[r2SCAN meta-GGA] ordered Cd0.75Hg0.25S (P3m1) (remark: without LO-TO splitting): ω_max(Γ) = 293 cm^-1
[r2SCAN meta-GGA] SrGeF (R-3m): conduction-band effective mass = 0.09 m_e
[HSE06 hybrid DFT] Cu2GaBS4 (I-4), +1.5% uniaxial strain along [100]: calculated E_g = 3.05 eV
[SOGGA] ordered In0.25Ga0.75P0.75Sb0.25 (P3m1), at 3 GPa: min. optical phonon freq. at Γ (imag. as negative) = 34.79 cm^-1
[HSE06 hybrid DFT] ZrIn3 (I4/mmm) (remark: without LO-TO splitting): ω_max(Γ) = 186 cm^-1
[DFT (PBEsol)] ordered TaSi0.5Ge0.5 (Amm2): density of electronic states g(E) within roughly 0.2 eV on either side of the Fermi level = 0.655 states/eV per atom, G_H = 61.61 GPa, polycrystalline Young's modulus (Hill) = 166.7 GPa, unscreened plasma energy averaged over polarisation directions = 5.199 eV, ρ_0λ averaged over transport directions = 9.501 10⁻¹⁶ Ω m², VRH Poisson's ratio = 0.353
[r2SCAN+SOC] CaCuSi3 (I4mm): density of electronic states g(E) within roughly 0.2 eV on either side of the Fermi level = 0.187 states/eV per atom
[r2SCAN meta-GGA] RhSn2 (I4/mcm), +2% biaxial strain in the (001) plane, other dimensions held: average nearest-neighbor distance = 2.841 Å, shortest Rh–neighbor distance in the first coordination shell = 2.841 Å, d_max from Rh to its first coordination shell = 2.855 Å
[HSE06 hybrid DFT] 3R-YCuO2, +2% biaxial strain in the (11-20) plane: calculated E_g = 3.90 eV; vs measured: unstrained YCuO2 (phase not stated): optical gap 3.5 eV
[DFT-LDA] BaSrBiBr (R-3m): calculated E_g = 1.44 eV
[r2SCAN meta-GGA] BaAgCuSi (R3m): density of electronic states g(E) within roughly 0.2 eV on either side of the Fermi level = 0.376 states/eV per atom, ⟨v_F⟩ = 6.323 10⁵ m/s, unscreened plasma energy averaged over polarisation directions = 4.437 eV, in-plane Drude plasma frequency = 5.091 eV, ω_p ∥ c = 2.686 eV, ρ_0λ averaged over transport directions = 18.52 10⁻¹⁶ Ω m²
[Stillinger-Weber (force field)] zinc-blende ZnS (F-43m), +1.6% biaxial strain in the (110) plane, other dimensions held (remark: without LO-TO splitting): ω_max(Γ) = 461 cm^-1; vs measured: unstrained ZnS (F-43m): highest zone-centre phonon 276.9 cm⁻¹ (inelastic neutron scattering at room temperature)